Mn3Ge [Pm-3m], (111) surface, 8.3 Å film by WC => magnetic moment per atom 1.33 μB per atom
tetragonal NbMoAl6 [P4/mmm], Sn_Al defect (next to 8 Al and 4 Mo), 1/24 substitution by DFT-PBE => DOS near E_F (about ±0.4 eV) 0.382 states/eV per atom
Mg3Sc [Pm-3m], Pb substituting for Mg, 1 in 24 by DFT-PBE (remark: doubtful: it includes the strain energy of another functional's geometry) => energy of substitution -0.76 eV
monoclinic InGaN2(010) surface [Cm], film thickness 6.7 Å by r²SCAN+D3(BJ)-ATM => calculated energy band gap 1.19 eV; vs experiment: In0.5Ga0.5N (alloy, wurtzite, P63mc): band gap = 1.75 eV (film, 295 K, optical absorption)
Mo2S3Se [Cm], sheet, 2 layers by HSE06@PBE (remark: doubtful) => EA 4.32 eV
tetragonal ScAlN2(110) surface [P4/mmm], film thickness 6.5 Å by DFT (LDA) => ionization potential (IP) 3.80 eV
monoclinic Li4ZrTiO6 [C2] by DFT-PBEsol (remark: doubtful) => m_h* (harmonic average over directions) 1.248 m₀
orthorhombic W5Mo [Cmmm] by r²SCAN+SOC (remark: doubtful: it includes the strain energy of another functional's geometry) => formation energy per atom 0.01 eV atom⁻¹